DFT results

A neutral Ti-site vacancy in TiNbB2 (space group Amm2) (28-atom cell) was studied in PBEsol (remark: doubtful: the average over energy may be far from the value at the Fermi level itself, and can even change the other way), where its density of states within about 0.4 eV of the Fermi level equals 0.438 states/eV per atom. The (110) surface of PtInAl (space group F-43m) (8.8 Å film) was studied in PBE (remark: doubtful), where its density of states within about 0.2 eV of the Fermi level equals 0.439 states/eV per atom. A neutral Al-site vacancy (next to 10 Al and 2 Mg) in MgAl3 (space group Cmmm) (32-atom cell, Al-rich) was studied in PET-MAD-S 1.6 (machine-learned potential), where its formation energy equals 0.70 eV. Within HSE06, the (11-20) ordered PbS0.5Se0.5 surface (space group R-3m) (8.6 Å film) is found to have an electron affinity of 3.24 eV. rock salt stannous telluride (space group Fm-3m) was studied in PBEsol, where its bulk modulus equals 47 GPa. Experimentally, SnTe (Fm-3m) has a bulk modulus of 43.5 GPa (cubic, 300 K). Within PBE, the (11-20) CoAuTl2Al2 surface (space group R-3m) (6.3 Å film) is found to have a density of states within about 0.2 eV of the Fermi level of 0.688 states/eV per atom. Within HSE06@PBE, a Se-for-S substitution (site 1 of 4) in ordered W0.75Mo0.25S2 (space group Pmm2) (1 in 16) is found to have a theoretical widest gap near the Fermi level of 1.317 eV and a theoretical gap between filled and empty levels of 1.317 eV. In experiments on W0.75Mo0.25S2 (alloy, P63/mmc), the optical gap is 1.9 eV (1 layer, reflectance contrast at room temperature). A Zn-for-Au substitution in NaAu2 (space group Fd-3m) (1 in 16) was studied in MACE-MPA-0 (machine-learned potential), where its substitution energy equals 0.02 eV. the (11-20) NiCo2SiGe surface (space group P3m1) (5.7 Å film) was studied in rSCAN, where its density of states within about 0.2 eV of the Fermi level equals 0.872 states/eV per atom. The (110) surface of C (space group Fd-3m) (6.3 Å film, hydrogen-capped) was studied in PET-OMat-S (machine-learned potential), where its surface energy relative to the bulk and H2 molecules equals -0.993 J/m². The (001) surface of FeB-type TiSi (space group Pnma) (12.4 Å film) was studied in PBEsol, where its work function equals 4.13 eV. A sheet of TaSnSe4 (space group P2/m) (2 layers) was studied in PBE+D3(BJ), where its cleavage energy equals 0.46 J/m². A thin (100)-oriented layer of ordered W0.5Mo0.5Si2 (about 8 Å thick ({001} on the underlying tetragonal axes), with Al for the outermost Si) was studied in PBE, where its mean distance to the nearest neighbour equals 2.605 Å, its height between the outermost atoms equals 6.617 Å and its distance from a replaced site to the nearest atom of the rest of the film equals 2.632 Å. the (11-20) ordered Cd0.5Zn0.5O surface (space group P3m1) (10.1 Å film) was studied in PBEsol, where its electron affinity equals 5.11 eV. The (10-10) facet of MgTe (magnesium telluride) (space group P6_3mc) (12.0 Å film) was studied in PBE, where its mean distance to the nearest neighbour equals 2.747 Å, its distance between the film's outermost nuclei equals 11.25 Å and its shortest distance between two atoms equals 2.641 Å. A neutral N-site vacancy in beta-zirconium nitride iodide (24-atom cell) was studied in LDA (remark: doubtful), where its net spin moment of the cell equals 0.002 μB and its largest spin moment on one atom equals 0.000 μB. Within PBEsol, a thin (110)-oriented layer of Ni2AuSn (about 9 Å thick, with Bi for the outermost Sn) is found to have a mean distance to the nearest neighbour of 2.575 Å, a height between the outermost atoms of 7.591 Å and a distance from a replaced site to the nearest atom of the rest of the film of 2.711 Å. Within PBE, Ga4Al2P3Sb3 (space group Cm) is found to have a formation energy of -0.26 eV per atom. Within r²SCAN, the (101) CuAl2-type Ta2Ni surface (9.6 Å film) is found to have a work function of 4.31 eV. Within HSE06, the (010) ordered Sn0.5Ge0.5Te surface (space group Cm) (8.6 Å film) is found to have an electron affinity of 3.88 eV. A neutral Zn-site vacancy (next to 3 S and 1 Se) in MgZn3S3Se (space group R3m) (32-atom cell) was studied in PBEsol, where its mean outward shift of the defect site's first shell of neighbours equals -0.071 Å and its largest shift of a host atom equals 0.289 Å. HfZr6C2N5 (space group P1) was studied in PBE, where its lattice constant a equals 3.270 Å, its lattice constant b equals 7.309 Å and its lattice constant c equals 8.000 Å. Within LDA, Pb3ZrTi2O9 (space group P4mm) is found to have a theoretical widest gap near the Fermi level of 1.776 eV and a theoretical gap between filled and empty levels of 1.776 eV. Within HSE06@PBE, the (010) MgCd3S2Se2 surface (space group Cm) (4.2 Å film) is found to have a theoretical band gap of 3.19 eV. A neutral Mn-site vacancy (site 1 of 2) in D022 Mn3Ga (32-atom cell) was studied in PBEsol, where its density of states within about 0.4 eV of the Fermi level equals 0.904 states/eV per atom, its spin polarisation near the Fermi level equals -36.75 %, its net spin moment of the cell equals 10.54 μB and its largest spin moment on one atom equals 2.642 μB. Within WC, the (100) ε-dititanium nitride surface (12.4 Å film) (remark: doubtful: it includes the strain energy of another functional's geometry) is found to have a surface energy of 3.10 J/m². Within PBE, a C-for-N substitution (site 2 of 2) in TaNbN (space group P31m) (1 in 9) is found to have a density of states within about 0.4 eV of the Fermi level of 0.379 states/eV per atom. A Sb-for-S substitution (site 3 of 6) in TaWS3Se (space group P3m1) (16.7% Sb) was studied in optB88-vdW, where its density of states within about 0.4 eV of the Fermi level equals 0.309 states/eV per atom. Within MACE-MPA-0 (machine-learned potential), neutral C on the Si site in wurtzite carborundum (under -0.75% of biaxial strain in the (0001) plane, 36-atom cell, C-rich) is found to have a formation energy of 3.10 eV. Within PBE, a thin (110)-oriented layer of Nb (columbium) (about 9 Å thick) is found to have a density of states within about 0.2 eV of the Fermi level of 1.338 states/eV per atom. Cs2PbCdBr3Cl3 (space group Pmmm) was studied in PBEsol, where its volume equals 34.3 Å³ per atom. Within PBEsol, the (100) Ag2GeS3 surface (space group Cmc2_1) (5.8 Å film) is found to have an electron affinity of 4.19 eV.